{"formula": "karrooite (MgTi2O5)", "sg": "Cmcm", "case": "W substituting for Mg, 1 in 6", "xc": "SCAN+rVV10", "remark": "doubtful: it includes the strain energy of another functional's geometry", "substitution energy [eV]": 5.63}
{"formula": "NbNi3", "sg": "R-3m", "case": "(0001) surface, 19.2 Å film", "xc": "HSE06", "calculated E_gap [eV]": 0.00}
{"formula": "HfZrInAl", "sg": "P4mm", "case": "Cd substituting for In, 1 in 8", "xc": "r2SCAN", "a [Å]": 3.046, "lattice constant c [Å]": 8.721, "mean dopant–neighbour distance over the 12 closest atoms [Å]": 3.131, "relative change in volume per atom [%]": -0.150}
{"formula": "Ba₂GeSe₄", "sg": "P2₁/m", "case": "S atom occupying a Se lattice site (SSe) (site 2 of 3), 1 in 16", "xc": "LDA", "remark": "doubtful: it includes the strain energy of another functional's geometry", "substitution energy [eV]": -0.28}
{"formula": "TaNbAsP", "sg": "Cc", "xc": "HSE06", "calculated energy of the lowest unoccupied state relative to the highest occupied state [eV]": 0.000}
{"formula": "Sr₂MnGe₂O₇", "sg": "P4̄2₁m", "xc": "r2SCAN+rVV10", "largest single-site spin moment (m_max) [Bohr magnetons]": 4.197, "experimental value": "ordered moment 3.99 μB (for Mn, 2.5 K, neutron powder diffraction)"}
{"formula": "ZnGaSnSb3", "sg": "Imm2", "case": "(100) surface, 8.8 Å film", "xc": "HSE06", "workfunction [eV]": 4.68}
{"formula": "Sr₂PtZn₇", "sg": "C222", "case": "Au atom occupying a Zn lattice site (AuZn) (site 4 of 5), 1 in 21", "xc": "TM", "remark": "doubtful: it includes the strain energy of another functional's geometry", "substitution energy [eV]": -0.63}